r2SCAN+rVV10 run on tetragonal Bi2 La1 (I4/mmm) finished: magnetization M = 0.0 μB/atom
PET-MAD run on tetragonal As1 Ge1 Zr1(001) (P4/nmm) finished: transition-state energy for H₂ dissociation (MLIP energies and geometries) = 0.85 eV, MLIP molecular adsorption energy of H₂ (MLIP-relaxed structures) = -0.06 eV, MLIP energy of adjacent coadsorbed H₂ fragments (MLIP-relaxed structures) = -0.30 eV
VASP (PBEsol with hybrid band edges) run on SnS, doped with 10^18.7 cm⁻³ Na, grown at 300 °C with anion share 1 and 10^0 bar of hydrogen, annealed at 250 °C (remark: hydrogen from H2 or its compound with the anion, whichever gives it the lower chemical potential) finished: decimal logarithm of the hole number density per cubic centimetre = 18.72, EA − EV = 0.00140 eV, log10 of the solubility limit in cm⁻³ = 19.70, dopant supersaturation = -0.245 eV
r2SCAN+rVV10 run on tetragonal O5 Pa1 Sb1 Th2 (P4/nmm) finished: crystal density = 10.27 g/cm3, energy relative to competing phases = 8 meV per atom, cohesive energy Ec = 7.64 eV atom⁻¹, DOS(EF) = 0.12 per eV per atom
PET-MAD, on structures that it relaxed and DFT didn't run on orthorhombic N1 Si1 V3(130) (Cmcm) (remark: on (130), nearest to Si and V) finished: ΔE‡(N₂* dissociation, MLIP//MLIP) = 0.68 eV, transition-state energy for N₂ dissociation (MLIP energies and geometries) = -0.17 eV, MLIP energy of adjacent coadsorbed N₂ fragments (MLIP-relaxed structures) = -2.19 eV
r²SCAN run on Mg3Cu2Sb3 (Imm2) finished: crystal density = 5.49 g/cm3, energy relative to competing phases = 18 meV per atom, cohesive energy Ec = 2.91 eV atom⁻¹, DOS(EF) = 0.26 per eV per atom
r²SCAN run on CsInO2 (I-42d) finished: crystal density = 5.52 g/cm3, energy relative to competing phases = 2 meV per atom, cohesive energy Ec = 3.87 eV atom⁻¹
r²SCAN run on orthorhombic F1 Hf1 N1(111) (Fdd2) finished: γ_surf = 1.1 J/m²
HSE (33% exact exchange) with PBEsol spin-orbit shift run on ZnTe–11% ZnSe solid solution with 10^17.3 cm⁻³ Li doping, grown at 1000 °C (anion share 0.8) finished: EA − EV = 0.0488 eV
RPBE run on NiAs-type PtBi (P63/mmc), (11-20) surface finished: RPBE activation energy for H₂O dissociation from the gas phase = 1.11 eV, RPBE transition-state energy for H₂O dissociation = 1.11 eV, E_ads(dissociated H₂O, adjacent fragments, RPBE) = 0.45 eV
r²SCAN run on PbMo6S8 (R-3), (01-12) surface finished: γ_surf = 0.5 J/m²
HSE06 run on 1T-ZrS2 (P-3m1) finished: calculated min. direct gap = 2.39 eV
r²SCAN run on orthorhombic Al1 La2 Ru2 (Immm) finished: E_form = -0.4 eV atom⁻¹
r²SCAN run on CaNiSi2 (Cmcm), (110) surface, no spin finished: vacuum work function = 3.0 eV
r2SCAN+rVV10 run on trigonal I1 Mg1(011̄2) (P3̄m1) finished: γ_surf = 0.2 J/m²
r2SCAN+rVV10 run on rhombohedral I2 O1 Th1 (R3m) finished: volume per atom = 29 A^3/atom
r²SCAN run on monoclinic Al2 As3 B1 O12 (C2) finished: crystal density = 3.59 g/cm3, energy relative to competing phases = 20 meV per atom, cohesive energy Ec = 5.15 eV atom⁻¹
VASP (HSE06 on PBE+U geometries) run on Be in 4 nm of Ga23In13N36 finished: defect level (VBM = 0) = 0.7425 eV, log₁₀ τ_SRH = -8.28 s, log₁₀ IQE at 10 A/cm² = -0.719 %
the learned potential PET-OMat (on structures that it relaxed and DFT didn't) run on alpha-UO₃ (P3̄m1), ion: O, by: vacancy finished: MLIP energy barrier for oxygen migration via the vacancy mechanism = 0.01 eV
r2SCAN+rVV10 run on SrCrO4 (I41/amd), (100) surface finished: semilocal ionization energy = 7.61 eV, electron affinity (semilocal DFT) = 4.88 eV
GGA-PBEsol run on YOs2B2 (Fddd) finished: E_form = -0.4 eV atom⁻¹
r2SCAN, with faces that a learned potential relaxed and DFT didn't run on hexagonal I1 Os2 Y2 (P6̄m2), face: (0 0 1) finished: E_f (5 nm NP, from slabs relaxed by MLIP, not DFT) = -0.421 eV atom⁻¹
r²SCAN run on YZr2AlN (Cmcm) finished: crystal density = 5.52 g/cm3, energy relative to competing phases = 101 meV per atom, cohesive energy Ec = 5.76 eV atom⁻¹, DOS(EF) = 0.69 per eV per atom
VASP (RPBE) run on Cu(111) at 250 °C and 100 Pa (remark: counted from water less hydrogen) finished: energy of oxygen in the adsorbed state = 1.02 eV
r2SCAN+rVV10 run on KTl2InCl4 (Imm2) finished: crystal density = 5.35 g/cm3, cohesive energy Ec = 3.10 eV atom⁻¹
r2SCAN+rVV10 run on tetragonal H1 Li1 O1 (P4/nmm) finished: volume per atom = 9 A^3/atom [experiment: volume = 9.08 Å³/atom (diffraction)]
GGA-PBE run on orthorhombic K1 Ru2 Sc4 Te1(010) (Cmcm) finished: γ_surf = 0.1 J/m²
GW (G₀W₀@r2SCAN) run on orthorhombic F1 O1 Sc1 (Pca2₁) finished: calculated band-gap energy = 7.4 eV
r2SCAN+rVV10 run on ZrBeSi (P63/mmc) finished: volume per atom = 14 A^3/atom
Our DFT code (r2SCAN) run on Ga₂O₃:Mg (N_Mg = 10^15 cm⁻³, T_growth = 1000 °C, anion share = 1) finished: electronic chemical potential μe at T = 300 K = 0.382 eV, EA − EV = 0.385 eV
r2SCAN+rVV10 run on monoclinic K3 Rb1 Se4 (C2) finished: magnetization M = 0.0 μB/atom
r2SCAN+D4 run on orthorhombic Hf1 Ir3 Sb3 Zr2 (Imm2) finished: crystal density = 11.51 g/cm3, energy relative to competing phases = -1 meV per atom